First-principles data

Ti2TaC3 (Pnma)
functional: r²SCAN
total magnetic moment per atom: 0.00 μB/atom

GeReS3 (P1)
functional: vdW-DF-cx
V/N: 20.3 Å3/atom

BaGa₄C₅ (Pm)
functional: r2SCAN+rVV10
mass density: 5.02 g/cc
energy relative to competing phases: 44 meV atom⁻¹
energy of cohesion: 5.51 eV atom⁻¹
total density of states (TDOS) at EF: 0.17 per eV per atom

α-SnO
functional: r2SCAN+rVV10
bulk modulus B0: 46 GPa
observed: bulk modulus 35 GPa (powder, energy-dispersive X-ray diffraction under pressure)

Ca₃YAlSb₄ (Pnma), no spin
functional: r²SCAN
mass density: 4.43 g/cc
energy of cohesion: 3.74 eV atom⁻¹

tetragonal CuFe2O4 (I41/amd), transition: Curie
functional: r2SCAN+U fit to orders
Weiss constant from a fit to ordered spin states: -127 K

full-Heusler Fe₂NbAl (3 1 1) surface (Fm-3m), no spin
functional: r²SCAN
surface energy per unit area: 3.49 J/m^2

InReO₄ (I4₁md)
functional: r²SCAN
modulus of elasticity in shear: 74 GPa
Young modulus: 199 GPa

ScI₃ (P2₁/c)
functional: r2SCAN+rVV10
mass density: 3.95 g/cc
energy of cohesion: 3.35 eV atom⁻¹
observed: ScI3 (R-3): density 4.65 g/cm³, cohesive energy 3.23 eV per atom (heats of formation)

Zn₂SiO₄ phase III
functional: GGA-PBEsol
calculated min. direct gap: 2.74 eV
observed: Zn2SiO4 (willemite, R-3): band gap 5.4 eV

WSe₃ (P2₁), no spin
functional: r2SCAN+rVV10
formation energy: -0.44 eV atom⁻¹

Ag₂GaBO₄ (Cmc2₁)
functional: r²SCAN
V/N: 11.2 Å3/atom

PdTi₂O₆ (1 0 0) surface (Cmmm)
functional: r²SCAN
surface energy per unit area: 0.98 J/m^2

ZnSiO3 (C2/c)
functional: r²SCAN
mass density: 4.38 g/cc
energy relative to competing phases: 150 meV atom⁻¹
energy of cohesion: 5.27 eV atom⁻¹
observed: ZnSiO3 (amorphous): density 3.86 g/cm³ (glass)

SrHfS₄ (0 0 1) surface (P2₁)
functional: r2SCAN+rVV10
ionization energy: 5.91 eV

SrNi₂C₂ (Pm)
functional: r²SCAN
formation energy: -0.11 eV atom⁻¹

Co₄Ni (P6₃/mmc)
functional: r²SCAN
formation energy: -0.01 eV atom⁻¹

CaHfO (Pmmn)
functional: r²SCAN
mass density: 7.78 g/cc
energy relative to competing phases: 45 meV atom⁻¹
energy of cohesion: 5.86 eV atom⁻¹
total density of states (TDOS) at EF: 0.24 per eV per atom

Cu₅AlO₄ (C2)
functional: r²SCAN
V/N: 13.1 Å3/atom

Hf₃Ti₄Fe₁₆Cu (P-43m)
functional: r²SCAN
V/N: 13.6 Å3/atom

MgNiFeSnSe₄ (Cmcm)
functional: r2SCAN+rVV10
V/N: 21.6 Å3/atom

NiSnSb₂S₆ (P2₁/c)
functional: r2SCAN+rVV10
V/N: 21.5 Å3/atom

Co₅Ni₂ (C2/m)
functional: r²SCAN
formation energy: 0.00 eV atom⁻¹

InSiS (P-3m1)
functional: r2SCAN+rVV10
calculated band-gap energy: 1.20 eV